| formula | space group | case | method | remark | result | observed |
|---|---|---|---|---|---|---|
| Sr2Mg2HfScAu4 | No. 21 | - | r²SCAN+rVV10 | - | calculated electronic band gap 0.00 eV | - |
| Ir4Cu3 | No. 146 | under 20 GPa pressure | SCAN+rVV10 | - | calculated electronic band gap 0.00 eV | - |
| TaWSe3Te | P3m1 | +3% shear strain between [0001] and [1-100] | HISS | - | density of states within about 0.2 eV of the Fermi energy 0.377 states/eV per atom | - |
| Li3SbS3Te | No. 160 | - | HSE | - | m_e* 0.59 m_0 | - |
| Ba2Ag2Cd2S5 | No. 12 | - | r²SCAN+D4 | - | hole conductivity effective mass (directional harmonic mean) 0.527 m_0 | - |
| PbGeP2 | I-42d | on the lattice of CdGeP2 | SCAN | - | density of states within about 0.2 eV of the Fermi energy 0.265 states/eV per atom | - |
| Ga2Al2N3As | Pmm2 | - | r²SCAN | - | theoretical density 4.862 g/cm³; mean distance to the closest neighbouring atom 1.999 Å; a-axis length 3.348 Å; unit-cell parameter b 3.372 Å; unit cell dimension c 9.389 Å; ⟨d_NN⟩ (N site, 4-fold coordination) 1.967 Å | - |
| MgP2 | No. 98 | - | GGA-PBEsol | - | hole conductivity effective mass (directional harmonic mean) 0.304 m_0; Voigt–Reuss–Hill shear modulus 20.80 GPa; VRH-averaged elastic modulus E 54.56 GPa; stiffness matrix element C11 55.71 GPa; stiffness matrix element C12 43.35 GPa | - |
| CdZn3SeS2Te | No. 8 | - | GGA-PBEsol | - | bulk modulus B_0 59 GPa | - |
| YZnNS | No. 166 | - | B3LYP | - | calculated electronic band gap 2.24 eV | - |
| Na4Be4AsP3 | No. 107 | - | GGA-PBEsol | without LO-TO splitting | maximum zone-center phonon frequency (no LO-TO splitting) 580 1/cm | - |
| SrCu2Te2 | I4/mmm | +1.2% uniaxial strain along [100] | HSE12s+SOC | - | frequency of the lowest Γ-point optical mode (negative values denote imaginary frequencies) 48.44 1/cm | - |
| Ga3AlN2P2 | No. 8 | +1.5% axial strain in the [010] direction | r²SCAN | - | longest Ga–X distance (X = first-shell neighbor) 2.321 Å; strain averaged over the two transverse directions -0.350 % | - |
| KRbLi2ZrTe4 | No. 3 | - | GGA-PBEsol | - | frequency of the lowest Γ-point optical mode (negative values denote imaginary frequencies) 30.68 1/cm | - |
| silica | No. 182 | - | HSE06+BSE | - | binding energy of the first direct exciton 1.335 eV; n at 589 nm including e–h interaction 1.506 | SiO2 (quartz, P3121): refractive index 1.54 (natural); SiO2 (α-quartz, P3121): exciton binding energy 0.6 eV (single crystal, approximate, absorption edge minus first exciton peak) |
| ordered Ga0.5Al0.5N | No. 166 | under 6 GPa pressure | mBEEF | - | calculated electronic band gap 3.24 eV | - |
| LaBrI2 | No. 63 | - | HSE06+D3 | without LO-TO splitting | maximum zone-center phonon frequency (no LO-TO splitting) 166 1/cm | - |
| AgAl | Cmcm | - | HSE | - | V/N 17.1 Å³ per atom | AgAl (R-3m): volume 17.18 Å³/atom (diffraction) |
| manganese aluminum boride MAB phase | - | - | BEEF-vdW | - | magnetic moment 0.14 μ_B/atom | - |
| SrPdH2 | R-3m | - | vdW-DF-cx | without LO-TO splitting | maximum zone-center phonon frequency (no LO-TO splitting) 1826 1/cm | - |
| RbKMgH4 | I4mm | at 20 GPa | r²SCAN+D3(BJ) | - | calculated direct band gap 4.286 eV | - |
| anti-rutile dititanium nitride | - | - | GGA-PBEsol | - | density of states within about 0.2 eV of the Fermi energy 0.483 states/eV per atom | - |
| CsRbLi2Hg2Se4 | No. 35 | in the CsRbLi2Hg2Te4 lattice | GGA-PBEsol | - | calculated direct band gap 1.896 eV | - |
| Sr2TeBr2 | No. 12 | - | PBEsol+D3(BJ) | - | V/N 34.1 Å³ per atom | - |